formula & space group & case & theory & volume [Å³ per atom] & measured \\
\hline
MgPt5Sn & P4/mmm & - & r2SCAN & 17.0 & - \\
tetragonal TlInAl2Po4 & I422 & - & r2SCAN & 33.6 & - \\
tetragonal CdZn2HgSe4 & I-4 & - & PET-MAD-S 1.6 (machine-learned potential) & 25.8 & - \\
TiSe2 & P63mc & - & rev-vdW-DF2 & 21.9 & TiSe2 (P-3m1): volume = 21.80 Å³/atom (diffraction) \\
cubic ZrB12 (zirconium dodecaboride) & Fm-3m & - & SevenNet-0 (machine-learned potential) & 7.8 & volume = 7.82 Å³/atom (293 K, diffraction) \\
tetragonal Nb5CuAl4 & P4/mmm & +1.6% equibiaxial strain in (110) & PET-OMat-S (machine-learned potential) & 16.7 & - \\
rhombohedral MgCd3TeSe3 & R3m & - & HSE06 & 29.9 & - \\
hexagonal Al4SiC4 & - & +1% uniaxial deformation along [0001] & PBEsol & 11.3 & unstrained Al4SiC4 (P63mc): volume = 11.20 Å³/atom (298 K, diffraction) \\
orthorhombic Sr2InBi5 & Cmmm & - & PET-MAD-S 1.6 (machine-learned potential) & 31.7 & - \\
rock-salt InP & Fm-3m & -1.5% biaxial strain in the (001) plane & r2SCAN & 20.3 & unstrained InP (F-43m): volume = 25.41 Å³/atom (diffraction) \\
LiTaIrAl & F-43m & - & LDA & 13.9 & - \\
monoclinic LaYRh2In4 & C2/m & 3 GPa & PBEsol & 21.1 & - \\
TaV3Ir2Co4 & Pmc21 & - & r2SCAN & 12.5 & - \\
monoclinic AgNiI4 & C2 & - & PBEsol & 33.6 & - \\
tetragonal GeSnTe2 & P4/mmm & - & PBEsol & 28.3 & - \\
hexagonal CaAgAs & P-6m2 & - & r2SCAN & 22.5 & CaAgAs (P-62m): volume = 21.32 Å³/atom (diffraction) \\